Calculated properties

When spinel ZnCo2O4 (temperature: 300) is calculated with Boltzmann equation in PET-MAD, on a structure that the potential relaxed and DFT didn't, the κ_C/(κ_P + κ_C) at 300 K (phonon BTE, ML potential) is 1.44 %, the four-phonon scattering rate normalized to the total rate for heat-carrying phonons at 300 K (BTE with MLP force constants) is 5.4 %, the phonon mean free path at 50% cumulative lattice thermal conductivity at 300 K (BTE, machine-learning potential) is 157.1 nm, the MLIP lattice thermal conductivity in the a direction at 300 K from the phonon BTE is 51.90 W m-1 K-1, the κ_ph,b (300 K, MLIP + BTE) is 51.90 W m-1 K-1 and the κ_L along c at 300 K (MLIP-BTE) is 51.90 W m-1 K-1.
We ran r2SCAN on Hf4NiSi (P4/mcc, no. 124) and found that its theoretical density is 12.16 g/cc, its energy above the convex hull of competing phases is 40 meV/atom, its cohesive energy E_c is 6.32 eV atom⁻¹ and its density of states at the Fermi energy is 0.73 per eV per atom.
When pyrite-type NiS2 (Pa-3, no. 205) is calculated with HSE06, the calculated direct band gap is 2.49 eV.
We ran Boltzmann equation in PET-MAD, on a structure that the potential relaxed and DFT didn't on ReAlSi (I4mm, no. 107) (temperature: 300) and found that its κ_C/(κ_P + κ_C) at 300 K (phonon BTE, ML potential) is 0.36 %, its four-phonon scattering rate normalized to the total rate for heat-carrying phonons at 300 K (BTE with MLP force constants) is 2.5 %, its phonon mean free path at 50% cumulative lattice thermal conductivity at 300 K (BTE, machine-learning potential) is 56.4 nm, its MLIP lattice thermal conductivity in the a direction at 300 K from the phonon BTE is 22.41 W m-1 K-1, its κ_ph,b (300 K, MLIP + BTE) is 22.41 W m-1 K-1 and its κ_L along c at 300 K (MLIP-BTE) is 21.05 W m-1 K-1.
When the (113) surface of Sc3CuAl7Ge (Pmmm) is calculated with r2SCAN, the work function Φ is 4.2 eV.
When Ti2O3 (C2/c, no. 15) is calculated with r²SCAN+U with independent particles and r²SCAN+U's gap, at long wavelengths, the static birefringence Δn (IPA) is 0.108 and the index of refraction n(λ → ∞) at the independent-particle level is 2.62.
When ThFe4Sb12 (Im-3, no. 204) is calculated with PBEsol, the net magnetization is 0.0 μB per atom.
We ran r2SCAN on FeCoNiSi2P4 (P-1, no. 2) (remark: the magnetic order is undecided) and found that its net magnetization is 0.0 μB per atom.
We ran r2SCAN on Zr4BeB7 (P-6m2, no. 187) and found that its ΔH_f is -0.9 eV atom⁻¹.
When Tl2SiTe3 (Pnma, no. 62) (temperature: 600, bands: hse06, carriers: electrons, doping: 19) is calculated with perturbation theory (r²SCAN), the AMSET input high-frequency relative permittivity is 12.6.
We ran r2SCAN on WB6C6N6 (R-3, no. 148) and found that its largest atomic magnetic moment is 0.05 Bohr magnetons, its μ_0M is 0.00 T and its Fermi-level spin polarization magnitude is 0.00 %.
We ran HSE06 on Cs5BiMo4O16 (C2/c, no. 15) and found that its calculated direct band gap is 4.86 eV.
When YAM (Y4Al2O9) is calculated with r²SCAN0, the high-frequency dielectric constant ε_∞ is 3.16, the lowest optical phonon frequency ω_opt(Γ) is 77 1/cm and the max. Gamma-point phonon frequency (incl. LO/TO splitting) is 944 1/cm.
We ran Boltzmann equation in r²SCAN on beta-Y2Si2O7 (C2/m, no. 12) (temperature: 300) and found that its BTE-calculated mean phonon thermal conductivity κ_ph at 300 K using the r²SCAN functional is 8.50 W m-1 K-1, its lattice thermal conductivity along the least conductive direction at 300 K (BTE, r2SCAN) is 6.34 W m-1 K-1, its r2SCAN Boltzmann-transport lattice thermal conductivity anisotropy (highest/lowest direction) at 300 K is 1.70, its ⟨Γ/ω⟩ (phonon BTE, r2SCAN, 300 K) is 1.73 % and its relative coherence contribution to the lattice thermal conductivity at 300 K (BTE, r2SCAN) is 3.42 %. Measurements on it find a thermal conductivity of 5.4 W/(m K) (295 K).
When AgCl2 (I41/amd) is calculated with rev-vdW-DF2, the net magnetization is 0.0 μB per atom.
We ran a search for other structures (r²SCAN, from learned potentials' guesses) on ZrHgTl6 (P4mm, no. 99) and found that its relative energy of the lowest competing CSP structure (this crystal = 0) is 2 meV/atom.
When Y5Ni4AuSnSb4 (I-4, no. 82) is calculated with r2SCAN, the ΔH_f is -0.9 eV atom⁻¹.
When orthorhombic InS (Pnnm, no. 58) is calculated with r²SCAN+rVV10 with independent particles and HSE06's gap, at 589 nm, the refractive-index anisotropy Δn at 589 nm (when below the direct energy gap) is 0.609 and the refractive index at 589 nm (for photon energies below the direct gap) is 3.22.
We ran PBEsol on BeGa2O4 (I-42d, no. 122) and found that its net magnetization is 0.0 μB per atom.
We ran r2SCAN on NbVZn4Ga2 (P4/mmm, no. 123) and found that its incompressibility is 137 GPa.
We ran r²SCAN with the gap of HSE06, with independent particles on cubic CaTiO3 (Pm-3m) and found that its optical constant k of the film at 633 nm is 0.00 and its refractive index n of the film at 633 nm is 2.28.
When SrTi2O5 (Cmcm) is calculated with r2SCAN, the high-frequency dielectric constant ε_∞ is 5.22, the lowest optical phonon frequency ω_opt(Γ) is 78 1/cm, the max. Gamma-point phonon frequency (incl. LO/TO splitting) is 757 1/cm, the average frequency of the IR-active modes is 144 1/cm and the smallest principal static dielectric constant is 28.9.
We ran r²SCAN+rVV10 on Cd4SeS3 (R3m) and found that its net magnetization is 0.0 μB per atom.
When Mn4Ga3Ge (I4/mmm, no. 139) is calculated with r2SCAN, the mean atomic volume is 14 Å³/atom.